| formula | space group | system | theory | result | measured |
|---|---|---|---|---|---|
| tantalum pentoxide | Cmmm, #65 | - | DFT (LDA) | cell length a 3.822 Å; b lattice parameter 12.95 Å; unit-cell edge length c 3.848 Å; ρ_calc 7.706 g/cm^3; mean nearest-neighbour distance 1.927 Å; shortest O nearest-neighbour distance 1.895 Å | Ta2O5 (β, orthorhombic): density 8.18 g/cm³ |
| Ba₂SrNi₆P₆ | Immm, #71 | - | DFT-PBE | cell length a 3.919 Å; b lattice parameter 11.67 Å; unit-cell edge length c 11.77 Å | - |
| ordered ZnGe₀.₅Si₀.₅N₂ | Pc, #7 | +1% axial strain in the [001] direction | DFT-PBEsol | cell length a 5.102 Å; b lattice parameter 6.309 Å; unit-cell edge length c 5.390 Å; ρ_calc 5.503 g/cm^3; mean nearest-neighbour distance 1.847 Å; shortest Ge nearest-neighbour distance 1.845 Å | - |
| ordered Ba₀.₅Sr₀.₅RuO₃ | Amm2, #38 | - | DFT-PBE | cell length a 7.540 Å; b lattice parameter 3.282 Å; unit-cell edge length c 10.50 Å; ρ_calc 6.684 g/cm^3; mean nearest-neighbour distance 2.133 Å; shortest O nearest-neighbour distance 1.955 Å | - |
| Mo₆SnS₈ Chevrel phase | - | -1.6% axial strain in the [0001] direction | DFT-PBEsol | cell length a 9.114 Å; unit-cell edge length c 11.15 Å; ρ_calc 5.906 g/cm^3; mean nearest-neighbour distance 2.408 Å; shortest Mo nearest-neighbour distance 2.369 Å; longest Mo–neighbour distance in the first coordination sphere 2.737 Å | unstrained Mo6SnS8 (R-3): a = 9.19, c = 11.34 Å |
| ordered Sn₀.₅Ge₀.₅Te | C2/m, #12 | ordered, space group C2/m | DFT-r2SCAN | cell length a 22.60 Å; b lattice parameter 4.369 Å; unit-cell edge length c 7.654 Å; ρ_calc 6.244 g/cm^3; mean nearest-neighbour distance 3.010 Å; lattice angle β of the conventional cell 109.5 deg | - |
| ordered In₀.₅Ga₀.₅P₀.₂₅As₀.₇₅ | Pm, #6 | ε_biax = -1.2% in the (001) plane | DFT-PBEsol | cell length a 5.728 Å; b lattice parameter 4.054 Å; unit-cell edge length c 8.327 Å; ρ_calc 5.366 g/cm^3; mean nearest-neighbour distance 2.450 Å; shortest P nearest-neighbour distance 2.364 Å | - |
| Zr₃Al | Pm3̄m, #221 | - | DFT-PBE | cell length a 4.381 Å; ρ_calc 5.936 g/cm^3; mean nearest-neighbour distance 3.098 Å | a = 4.37 Å (L1_2), density 5.971 g/cm³ (X-ray density) |
| ordered In₀.₂₅Ga₀.₅Al₀.₂₅Sb | R3m, #160 | - | DFT-r2SCAN | cell length a 4.419 Å; unit-cell edge length c 43.39 Å; ρ_calc 5.215 g/cm^3; mean nearest-neighbour distance 2.680 Å; shortest Al nearest-neighbour distance 2.665 Å; longest Al–neighbour distance in the first coordination sphere 2.692 Å | - |
| VW2NbS8 | Pmm2 | +0.75% biaxial strain in the (010) plane | PBE+D3(BJ) | cell length a 3.212 Å; b lattice parameter 11.85 Å; unit-cell edge length c 5.573 Å; ρ_calc 6.011 g/cm^3; mean nearest-neighbour distance 2.395 Å; shortest V nearest-neighbour distance 2.358 Å | - |
| cesium strontium chloride | Cmcm, #63 | ε_biax = +0.75% in the (100) plane | DFT-PBEsol | cell length a 4.281 Å; b lattice parameter 14.37 Å; unit-cell edge length c 10.86 Å; ρ_calc 3.252 g/cm^3; mean nearest-neighbour distance 2.979 Å; shortest Cl nearest-neighbour distance 2.850 Å | - |
| RuCoSi2 | P4/mmm | - | DFT-PBEsol | cell length a 2.875 Å; unit-cell edge length c 5.522 Å; ρ_calc 7.863 g/cm^3; mean nearest-neighbour distance 2.433 Å | - |
| CaZn₃O₄ | Amm2, #38 | ε_biax = -1% in the (010) plane | DFT-r2SCAN | cell length a 3.348 Å; b lattice parameter 7.943 Å; unit-cell edge length c 8.174 Å; ρ_calc 4.587 g/cm^3; mean nearest-neighbour distance 1.978 Å; shortest O nearest-neighbour distance 1.938 Å | - |
| Nb₂CAs MAX phase | P6₃/mmc, #194 | - | DFT-r2SCAN | cell length a 3.344 Å; unit-cell edge length c 11.87 Å; ρ_calc 7.879 g/cm^3; mean nearest-neighbour distance 2.342 Å; shortest As nearest-neighbour distance 2.674 Å; longest As–neighbour distance in the first coordination sphere 2.674 Å | a = 3.324 Å (powder, X-ray diffraction), density 8.05 g/cm³ |
| cubic gallium arsenide | - | - | DFT-PBE | cell length a 5.750 Å; ρ_calc 5.054 g/cm^3; mean nearest-neighbour distance 2.490 Å | a = 5.653 Å (cubic zinc blende, XRD peak at bulk reference position), density 5.31 g/cm³ (cubic, 298 K) |
| ordered K₀.₅Li₀.₅TaO₃ | C2, #5 | ε_biax = +2% in the (010) plane | DFT-PBEsol | cell length a 5.374 Å; b lattice parameter 9.405 Å; unit-cell edge length c 5.592 Å; ρ_calc 5.922 g/cm^3; mean nearest-neighbour distance 2.056 Å; shortest K nearest-neighbour distance 2.644 Å | - |
| CrNbN₂ | P4/mmm, #123 | -0.8% axial strain in the [001] direction | DFT-PBEsol | cell length a 3.030 Å; unit-cell edge length c 4.185 Å; ρ_calc 7.471 g/cm^3; mean nearest-neighbour distance 2.093 Å; shortest N nearest-neighbour distance 2.093 Å; longest N–neighbour distance in the first coordination sphere 2.143 Å | - |
| VNbO₄ | P2₁, #4 | - | DFT-PBEsol | cell length a 5.529 Å; b lattice parameter 4.701 Å; unit-cell edge length c 5.540 Å; ρ_calc 5.325 g/cm^3; mean nearest-neighbour distance 1.974 Å; lattice angle β of the conventional cell 115.8 deg | - |
| YMn₆Ga₆ | Immm, #71 | - | DFT-PBE | cell length a 5.160 Å; b lattice parameter 8.604 Å; unit-cell edge length c 8.658 Å | - |
| niobium dioxide | I4₁/a, #88 | - | DFT-PBEsol | cell length a 9.600 Å; unit-cell edge length c 5.990 Å; ρ_calc 6.012 g/cm^3; mean nearest-neighbour distance 1.949 Å; shortest Nb nearest-neighbour distance 1.927 Å; longest Nb–neighbour distance in the first coordination sphere 2.162 Å | NbO2 (tetragonal, I41/a): density 5.9 g/cm³ (theoretical density) |
| IrCo₅ | C2/m, #12 | - | DFT-PBEsol | cell length a 8.292 Å; b lattice parameter 2.537 Å; unit-cell edge length c 6.976 Å; ρ_calc 12.14 g/cm^3; mean nearest-neighbour distance 2.445 Å; lattice angle β of the conventional cell 114.8 deg | - |
| ordered NiAs₀.₅Sb₀.₅ | P6̄m2, #187 | - | DFT-PBEsol | cell length a 3.762 Å; unit-cell edge length c 5.023 Å; ρ_calc 8.473 g/cm^3; mean nearest-neighbour distance 2.455 Å; shortest As nearest-neighbour distance 2.481 Å; longest As–neighbour distance in the first coordination sphere 2.481 Å | - |
| beta-GaSe | P63/mmc | +2.4% biaxial strain in the (0001) plane | PBE+D3(BJ) | cell length a 3.860 Å; unit-cell edge length c 15.73 Å; ρ_calc 4.866 g/cm^3; mean nearest-neighbour distance 2.475 Å; shortest Ga nearest-neighbour distance 2.449 Å; longest Ga–neighbour distance in the first coordination sphere 2.502 Å | unstrained GaSe (hexagonal, P63/mmc): a = 3.755, c = 15.94 Å, density 5.03 g/cm³ |
| Mg₂CdSnO₄ | Pm, #6 | - | rev-vdW-DF2 | cell length a 3.498 Å; b lattice parameter 4.037 Å; unit-cell edge length c 7.400 Å; ρ_calc 5.519 g/cm^3; mean nearest-neighbour distance 2.100 Å; lattice angle β of the conventional cell 98.31 deg | - |
| gallium-II | I4̄3d, #220 | - | DFT-PBE | cell length a 6.093 Å; ρ_calc 6.143 g/cm^3; mean nearest-neighbour distance 2.850 Å; shortest interatomic distance involving Ga 2.850 Å | Ga (Cmce): density 5.9 g/cm³ (298 K, rounded value) |
| Rb₃KCr₂O₅ | C2/c, #15 | - | PBE+U | cell length a 7.589 Å; b lattice parameter 17.32 Å; unit-cell edge length c 7.041 Å; lattice angle β of the conventional cell 100.6 deg | - |
| ThPt₂Ge₂ | P4/nmm, #129 | - | DFT-r2SCAN | cell length a 4.388 Å; unit-cell edge length c 9.898 Å; ρ_calc 13.37 g/cm^3; mean nearest-neighbour distance 2.646 Å | - |
| PbSi2C3 | P63mc | +1.5% biaxial strain in the (11-20) plane | DFT-PBEsol | cell length a 3.308 Å; unit-cell edge length c 16.63 Å; ρ_calc 6.380 g/cm^3; mean nearest-neighbour distance 1.943 Å; shortest Si nearest-neighbour distance 1.855 Å; longest Si–neighbour distance in the first coordination sphere 2.014 Å | - |
| lithium hafnate | C2/c, #15 | - | DFT-PBEsol | cell length a 5.324 Å; b lattice parameter 8.935 Å; unit-cell edge length c 5.322 Å; ρ_calc 6.802 g/cm^3; mean nearest-neighbour distance 2.059 Å; lattice angle β of the conventional cell 112.0 deg | Li2HfO3 (Cc): density 6.54 g/cm³ (directly measured, not X-ray density) |
| ordered Hf₀.₇₅Ti₀.₂₅O₂ | I4̄2m, #121 | at 8 GPa | DFT-PBEsol | cell length a 4.949 Å; unit-cell edge length c 10.16 Å; ρ_calc 9.492 g/cm^3; mean nearest-neighbour distance 1.963 Å; shortest O nearest-neighbour distance 1.847 Å; longest O–neighbour distance in the first coordination sphere 2.146 Å | - |
| ordered InTe₀.₅S₀.₅ | Ima2, #46 | +1% axial strain in the [100] direction | DFT-r2SCAN | cell length a 6.920 Å; b lattice parameter 8.348 Å; unit-cell edge length c 8.305 Å; ρ_calc 5.390 g/cm^3; mean nearest-neighbour distance 2.822 Å; shortest S nearest-neighbour distance 2.501 Å | - |
| tin monoxide | - | atomically thin sheet | DFT-PBEsol | cell length a 3.348 Å; mean nearest-neighbour distance 2.131 Å; z_max − z_min of the atomic positions 2.676 Å | - |